Simulation summary

* gaseous SnCpMe3, name: (cyclopentadienyl)trimethyltin: B2GP-PLYP-D3(BJ)//ωB97X-D3(BJ) (remark: not checked against measurements) vertical IE 7.96 eV, ionization energy (adiabatic) 7.46 eV, adiabatic electron affinity EA_ad (anion undergoes rearrangement) 0.03 eV, anion vertical detachment energy (after anion rearrangement) 1.75 eV
* NH2 adsorbate on Ru(0001) precovered with ethylcyclopentadienyl at an areal density of 1.9 nm⁻², supercell area of 1.59 nm²: r2SCAN+rVV10//rev-vdW-DF2 (remark: the same calculation in rev-vdW-DF2 missed its lab check on clean surfaces; the clean surface's cell may differ in width) change in E_ads with respect to the pristine surface (positive = less strongly bound) 0.24 eV
* ZnInGaO4 (space group R3m), S_O defect, ordered model, O site with 1 Ga and 3 Zn nearest neighbors, neutral defect density 1e20 cm⁻³: HSE06 (partly with r2SCAN force constants) + T-matrix and Boltzmann transport (remark: the same calculation in r2SCAN missed its lab check; the real, disordered material conducts heat much less well) κ_lat perpendicular to c at 300 K 24.0 W m⁻¹ K⁻¹, lattice contribution to the thermal conductivity in the c direction at 300 K 18.1 W m⁻¹ K⁻¹
* Cu segregated at the Σ5 (210)[001] symmetric tilt grain boundary in fcc Rh, substitutional at a Rh site 3.7 Å from the GB plane, one solute per 0.81 nm²: r²SCAN (remark: this method missed its lab check) dopant or impurity segregation energy, bulk Rh substitutional site as zero (negative if trapped) -0.15 eV
* isolated neutral Ni–Ga diatomic system, lowest electronic state identified: scalar-relativistic r2SCAN ε_HOMO(R = 1.2 Å) -3.93 eV, ε_HOMO(R = 1.3 Å) -4.05 eV, ε_HOMO(R = 1.4 Å) -4.16 eV, ε_HOMO(R = 1.5 Å) -4.28 eV, ε_HOMO(R = 1.6 Å) -4.37 eV, ε_HOMO(R = 1.8 Å) -4.01 eV
* AlH(CH3)2F* + IrF5* → Ir(CH3)F5* + AlH(CH3)F* step on the (110) surface of IrAl with mixed Al/Ir termination: optB88-vdW//rev-vdW-DF2 (remark: this method puts whole depositions too far uphill; a bond is so stretched that an adsorbate may be little more than its pieces) energy change of the surface reaction, each species adsorbed on its own 0.93 eV
* reaction CHF2O(g) + e⁻ → HCOF(g) + F⁻(g), parent molecule: difluoromethoxy radical: PBE0-D3(BJ)//ωB97X-D3(BJ) (remark: not checked against measurements) Eth (thermochemical, 0 K) -1.97 eV
* shorted FeCAP made of (001)-oriented Pca21 Hf0.5Zr0.5O2 and Mo(110) electrodes, 8 cation planes thick, ordered alloy, bcc Mo strained to fit the film, abrupt single-domain model, polarization counted from cubic fluorite, with 1/6 O removed for each outermost cation at its top interface, at the top electrode: PBEsol on r2SCAN+rVV10 geometries (remark: the same calculation in r2SCAN+rVV10 missed its lab check; includes any change in the interface's bonding) change in electron Schottky barrier height on polarization reversal (P away from minus toward the electrode) 0.17 eV
* HBr adsorbed on the Mo(321) surface: detailed balance with unit sticking on r2SCAN+rVV10//rev-vdW-DF2 (remark: the same calculation in rev-vdW-DF2 missed its lab check on binding energies) log10 of the desorption rate constant in s⁻¹ at 200 °C 7.8, log10 of the desorption rate constant in s⁻¹ at 300 °C 9.0, log10 of the desorption rate constant in s⁻¹ at 400 °C 9.8
* CuI* + * → Cu* + I* on Cu(111), with * a surface site: RPBE//rev-vdW-DF2 (remark: this method puts whole depositions too far uphill) energy change of the surface reaction, each species adsorbed on its own 0.04 eV
* S at the asymmetric 35.4° grain boundary (1 -4 1)/(-11 -4 5) (Σ27) in L12 Al3Sc, lowest arrangement found, 1.88 solute atoms per nm²: LAK + Landauer transport (remark: the same calculation in r2SCAN missed its lab check on pure metals' clean boundaries; the solute changed the boundary's structure; a lower structure may exist) ΔRA relative to the clean boundary 0.27 fΩ m², RA 2.05 fΩ m², R̄ (incident from (1 -4 1) grain) 54.5 %, R̄ (incident from (-11 -4 5) grain) 53.4 %, Landauer conductance per unit cross-sectional area 0.2624 ×10¹⁵ S/m²
* amorphous MoO3 with 4.1 OH per nm² (a model of molybdenum's native oxide), reaction O-H* + Ru(tmm)(CO)3 → O-Ru(CO)3(tmm·H)* (Ru(tmm)(CO)3 = tricarbonyl(trimethylenemethane)ruthenium) at a full inhibitor layer of 3-hexyne (bound by hexyne + H* → C6H11*; 2.7 per nm²), less one molecule per cell,, 1.46 nm² cell: r2SCAN+rVV10 (remark: not checked against measurements; a surface atom is drawn up, over an unknown barrier; an unconfirmed saddle; one patch of a glass that a learned potential made) saddle-point energy relative to the isolated reactants 0.95 eV, activation energy from the adsorbed state 1.74 eV, ΔETS, inhibited minus uninhibited surface, each at its best site 0.90 eV
* amorphous SiO2 with 4.1 × 10¹⁴ Si-CH3 groups/cm², etch step (*O)2Si(CH3)2 + HF(g) + H2O(g) → (*O)SiF(CH3)2 + *OH + H2O(g) (HF breaking the Si-O back bond, with H2O as the proton's relay), Si site, starting coordination 2 O (1.64, 1.65 Å) + 2 C (1.84, 1.85 Å), rupture of the 1.65 Å bond, lateral cell area 1.45 nm²: transition-state theory on RPBE//r2SCAN+rVV10 (remark: r2SCAN+rVV10 missed its lab check on barriers; a lower adsorbed state, with the proton already passed, may exist; may include the release of crowding strain; one patch of a glass that a learned potential made; one site of one small amorphous model) log₁₀ of the surface reaction rate constant k (s⁻¹) from the adsorbed state at 25 °C -13.7, log₁₀ of the surface reaction rate constant k (s⁻¹) from the adsorbed state at 250 °C -3.3, log₁₀ of the surface reaction rate constant k (s⁻¹) from the adsorbed state at 600 °C 2.2
* monoclinic (P21/c) ZrO2 with Si on 6.25% of the cation sites and Ce on 6.25% of the cation sites, stress-free, one quasi-random Zr28Si2Ce2O64 cell: LDA (remark: not checked against measurements; the monoclinic phase is strongly distorted) shortest pseudocubic lattice parameter 5.103 Å, intermediate pseudo-cubic cell parameter 5.107 Å, longest pseudocubic lattice constant 5.326 Å
* amorphous ZrO2 with one added Ru atom, total charge +1, EF halfway between the band edges, sample mean over cells with the metal at each cell's lowest-energy site: r2SCAN+rVV10 on r2SCAN geometries (remark: not checked against measurements; a learned potential made the glass) incorporation energy with respect to bulk Ru 2.02 eV, solution energy relative to an isolated Ru atom -4.65 eV
* Hf-doped rocksalt Al0.75Sc0.25N with Hf on 18.8% of cation sites and charge-compensating cation vacancies on 6.25%, fully relaxed, single Al24Sc12Hf9N48 SQS: r2SCAN+rVV10 effective coordination number of nitrogen 5.3, average first-shell bond length of N 2.115 Å
* one Rh atom on free-standing monolayer h-BN with a single B vacancy, where it lands: r2SCAN+rVV10 (remark: this method missed its lab check) atom–sheet distance, measured from the sheet's mid-plane 1.24 Å
* gaseous MoO2Cl(NMe2)⁻, doublet, anion of: chloro(dimethylamido)dioxomolybdenum: ωB97X-D3(BJ) Hirshfeld charge of the molybdenum atom 0.69 e, Hirshfeld charge per O atom -0.49 e, Hirshfeld charge of the chlorine atom -0.36 e, Hirshfeld group charge q(NMe₂) -0.34 e, Mo Hirshfeld spin population 0.79, Hirshfeld atomic spin population of each O 0.04
* the reaction Al(N(CH3)2)2I* → Al(N(CH3)2)2* + I* on Al-terminated γ-TiAl(110): harmonic transition-state theory on rev-vdW-DF2 (remark: this method missed its lab check on barriers) lg(k_fwd/s⁻¹) at 200 °C 10.3, lg(k_fwd/s⁻¹) at 300 °C 10.7, lg(k_fwd/s⁻¹) at 400 °C 11.0, common logarithm of the rate constant of the back reaction in s⁻¹ per site, at 300 °C and unit coverages 11.0, log10 of the reaction probability per incident gas molecule at 300 °C 0.0
* B-doped wurtzite GaN with B on 2.08% of cation sites, single-domain, fully relaxed Ga47BN48 supercell, one special quasi-random structure: PBEsol (remark: the same calculation in r2SCAN+rVV10 missed its lab check) d33 2.6 pm/V, d31 -1.4 pm/V, d15 -3.0 pm/V, clamped-film piezoelectric coefficient d33,f along c 1.89 pm/V
* C dangling bond (backed by three Si) near the interface of nitrided SiO2 on 4H-SiC(11-20), 0.8 Å on the 4H-SiC side of interface 2: HSE06 (remark: one site in one model) net spin magnetic moment in charge state -1 0.00 μ_B, nearest-neighbour distance of the C atom (C–Si), q = -1 1.79 Å, atomic charge of C in the intrinsic atomic orbital basis, charge state -1 -1.24 e
* gas-phase reaction Rh(acac)(C2H4)2 + H2 → RhH(C2H4)2 + Hacac, acac: acetylacetonato: ωB97M-V//PBE0-D3(BJ) (remark: not checked against measurements) ΔH(298 K) of reaction 130.5 kJ/mol, free energy change ΔG for the reaction at 298 K, 1 bar 102 kJ/mol, free energy change ΔG for the reaction at 500 K, 1 bar 82 kJ/mol, free energy change ΔG for the reaction at 700 K, 1 bar 64 kJ/mol
* gas-phase reaction Al(CH3CH(CH3)O)(CH3)2 → Al(CH3)2 + CH3CH(CH3)O: ωB97M(2)//PBE0-D3(BJ) (remark: not checked against measurements) enthalpy change for the reaction at 298 K 497.7 kJ/mol
* orthorhombic perovskite NdInO3: DD-PBE0 on r2SCAN+rVV10 geometries (remark: 4f levels left out) computed Eg 4.67 eV; vs experiment: optical gap = 4.13 eV (powder, diffuse reflectance)